DFT results

At the DFT (PBEsol) level, zinc-blende TiC (space group F-43m) (remark: without LO-TO splitting) shows a maximum zone-center phonon frequency (no LO-TO splitting) of 562 cm⁻¹.
According to MACE-MPA-0 (machine-learned potential), sulvanite-type Cu₃NbS₄ (+2% axial strain along [001] at fixed cross-section) (remark: without LO-TO splitting) has a maximum zone-center phonon frequency (no LO-TO splitting) of 407 cm⁻¹. When unstrained Cu3NbS4 (P-43m) is measured, the highest zone-centre phonon is 440 cm⁻¹ (infrared reflectivity).
According to PET-OMAD-S (machine-learned potential), Ta₃VS₁₀ (space group Amm2, orthorhombic) (remark: without LO-TO splitting) has a maximum zone-center phonon frequency (no LO-TO splitting) of 500 cm⁻¹.
According to SevenNet-0 (machine-learned potential), Pb₃HfSn₂O₉ (space group Cmmm, orthorhombic) (remark: without LO-TO splitting) has a maximum zone-center phonon frequency (no LO-TO splitting) of 769 cm⁻¹.
According to GFN1-xTB (tight binding), ordered Sn₀.₀₆₂₅Ge₀.₅₆₂₅Si₀.₃₇₅ (space group P3m1, trigonal) (remark: without LO-TO splitting) has a maximum zone-center phonon frequency (no LO-TO splitting) of 443 cm⁻¹.
At the GFN1-xTB (tight binding) level, graphite (C) (space group P6₃/mmc, hexagonal) (-2.4% biaxial strain parallel to (0001), zero out-of-plane strain) (remark: without LO-TO splitting) shows a maximum zone-center phonon frequency (no LO-TO splitting) of 1663 cm⁻¹. In experiments on unstrained C (hexagonal graphite, P63/mmc), the highest zone-centre phonon is 1588 cm⁻¹ (298 K, E1u mode, infrared-active, infrared reflectance).
At the PBE+D3(BJ) level, ordered In₀.₅Ga₀.₅Se₀.₅Te₀.₅ (space group R3m, rhombohedral) ((0001) biaxial strain, ε = +1%) (remark: without LO-TO splitting) shows a maximum zone-center phonon frequency (no LO-TO splitting) of 242 cm⁻¹.
According to MACE-MPA-0+D3(BJ) (machine-learned potential), Bi₂Te₂S (space group R3̄m, rhombohedral) (remark: without LO-TO splitting) has a maximum zone-center phonon frequency (no LO-TO splitting) of 220 cm⁻¹.
At the SevenNet-l3i5 (machine-learned potential) level, PbSi₄C₅ (space group R3m, rhombohedral) (remark: without LO-TO splitting) shows a maximum zone-center phonon frequency (no LO-TO splitting) of 874 cm⁻¹.
At the DFT (PBEsol) level, zinc blende MnN ((110) biaxial strain, ε = +1%) (remark: without LO-TO splitting) shows a maximum zone-center phonon frequency (no LO-TO splitting) of 542 cm⁻¹.
According to MACE-MPA-0 (machine-learned potential), ordered RbTa₀.₅Nb₀.₅O₃ (space group Fm3̄m, cubic) (in the unit cell of K₂TaNbO₆) (remark: without LO-TO splitting) has a maximum zone-center phonon frequency (no LO-TO splitting) of 869 cm⁻¹.
At the DFT (PBE) level, Re (space group P6₃/mmc, hexagonal) (ε_[0001] = +1%, uniaxial) (remark: without LO-TO splitting) shows a maximum zone-center phonon frequency (no LO-TO splitting) of 166 cm⁻¹.
At the vdW-DF level, BAs (space group P63/mmc) (+4.5% uniaxial strain along [11-20]) (remark: without LO-TO splitting) shows a maximum zone-center phonon frequency (no LO-TO splitting) of 757 cm⁻¹. Experiment gives unstrained BAs (zinc blende, F-43m) a highest zone-centre phonon of 697.7 cm⁻¹ (single crystal, Raman spectroscopy).
According to r2SCAN meta-GGA, CaAl₂Si₂ (space group P3̄m1, trigonal) (remark: without LO-TO splitting) has a maximum zone-center phonon frequency (no LO-TO splitting) of 386 cm⁻¹.
According to DFT (PBE), LiOsGe2O6 (space group Fm-3m) (remark: without LO-TO splitting) has a maximum zone-center phonon frequency (no LO-TO splitting) of 808 cm⁻¹.
At the DFT (PBE) level, LiNbCl6 (space group R-3) (remark: without LO-TO splitting) shows a maximum zone-center phonon frequency (no LO-TO splitting) of 356 cm⁻¹.